With r²SCAN, we obtain for Ni2W(CN)8 in I4/mcm, No. 140 a mh (∥ ab) of 2.4 m₀ and a mh* (∥ c) of 1.2 m₀.
With r²SCAN+U, we obtain for Cs2CrH4F10 in P2_1/c, No. 14 an effective hole mass along a direction tilted 13° from the c axis of 46 m₀.
With r²SCAN, we obtain for AuGeTeO6 in C2/c, No. 15 a hole effective mass perpendicular to the ab plane of 1.3 m₀, a hole eff. mass (b direction) of 2.2 m₀ and an effective hole mass parallel to a of 2.6 m₀.
Calculations on Tl2CdCoF6 in R-3m, No. 166 with r²SCAN+U yield a mh (∥ ab) of 37 m₀.
With r²SCAN+rVV10, we obtain for C7H4N2O2Se in P2_1, No. 4 a hole eff. mass (b direction) of 2.9 m₀ and an effective hole mass parallel to a of 3.3 m₀.
Calculations on K2NbBr4Cl2 in C2/m, No. 12 with r²SCAN+rVV10 yield a hole eff. mass (b direction) of 10 m₀ and an effective hole mass along a direction tilted 7° from the c axis of 25 m₀.
With r²SCAN, we obtain for YNb2O5N in P1, No. 1 an effective mass of holes at 9° to the ac-plane normal of 4.2 m₀, a hole effective mass at 9° from the a axis of 5.4 m₀ and a hole effective mass mh* at 3° from the (001) normal of 28 m₀.
Calculations on Tl2Pb3US6 in C2/m with r²SCAN+rVV10 yield a hole effective mass mh* at 18° from the (001) normal of 15 m₀ and a hole eff. mass (b direction) of 17 m₀.
As measured, WS2 (single layer, P63/mmc) has a hole mass of 0.4 m_e (monolayer, film, 110 K, ARPES). As measured, WS2 (single-layer 2H, P63/mmc) has a hole mass of 0.45 m_e (monolayer, doped, 85 K, ARPES). With r²SCAN+rVV10, we obtain for tungsten(IV) sulfide in P-6m2, No. 187 a mh (∥ ab) of 0.71 m₀ and a mh* (∥ c) of 0.99 m₀.
Calculations on Rb3NaCu2F9 in P-3m1, No. 164 with r²SCAN yield a mh (∥ ab) of 17 m₀.
With r²SCAN+rVV10, we obtain for Na2PSe2S in C2/m, No. 12 a hole eff. mass (b direction) of 0.77 m₀, a hole mass mh at 4 degrees from [101] of 1.4 m₀ and a hole mass mh at 3 degrees from [10−1] of 6.5 m₀.
Calculations on Sr3In2O5F2 in I4/mmm, No. 139 with r²SCAN yield a mh (∥ ab) of 0.53 m₀.
Calculations on Ba2TaO3N in Cmcm, No. 63 with r²SCAN yield a mh* (∥ c) of 0.27 m₀ and a hole eff. mass (b direction) of 0.69 m₀.
Calculations on InCmS3 in Pmc2_1, No. 26 with r²SCAN yield a mh* (∥ c) of 1.4 m₀, a hole eff. mass (b direction) of 2.3 m₀ and an effective hole mass parallel to a of 2.4 m₀.
With r²SCAN, we obtain for CuBeP in P4/nmm, No. 129 a mh (∥ ab) of 0.23 m₀ and a mh* (∥ c) of 0.21 m₀.
Calculations on C16H20FeLiN in P-1, No. 2 with r²SCAN+rVV10 yield a hole effective mass along [111] of 6.9 m₀.
With r²SCAN+U, we obtain for NaMnVCl6 in P-31c, No. 163 a mh (∥ ab) of 5.0 m₀ and a mh* (∥ c) of 6.3 m₀.
Calculations on platinic oxide in R-3m, No. 166 with r²SCAN+rVV10 yield a mh (∥ ab) of 2.6 m₀ and a mh* (∥ c) of 4.1 m₀.
Calculations on Ca3SiO in Pnma with r²SCAN yield a hole eff. mass (b direction) of 0.16 m₀, a mh* (∥ c) of 0.17 m₀ and an effective hole mass parallel to a of 0.17 m₀.
Calculations on Fr2ThF6 in Immm, No. 71 with r²SCAN yield an effective hole mass parallel to a of 3.9 m₀, a hole eff. mass (b direction) of 6.0 m₀ and a mh* (∥ c) of 27 m₀.
Calculations on PbPuO5 in C2/c, No. 15 with r²SCAN yield a hole eff. mass (b direction) of 1.5 m₀, an effective mass of holes normal to the (100) plane of 3.6 m₀ and a mh* (∥ c) of 6.7 m₀.
With r²SCAN, we obtain for MgTaNbO6 in P-31c a mh (∥ ab) of 6.5 m₀ and a mh* (∥ c) of 0.83 m₀.
With r²SCAN, we obtain for KCoZrS3 in Cmcm, No. 63 a mh* (∥ c) of 0.27 m₀ and an effective hole mass parallel to a of 0.99 m₀.
Calculations on Ag2ZnPdF6 in P2_1/c, No. 14 with r²SCAN yield an effective hole mass along a direction tilted 3° from the c axis of 3.3 m₀, a hole effective mass mh* at 3° from the (100) normal of 17 m₀ and a hole eff. mass (b direction) of 26 m₀.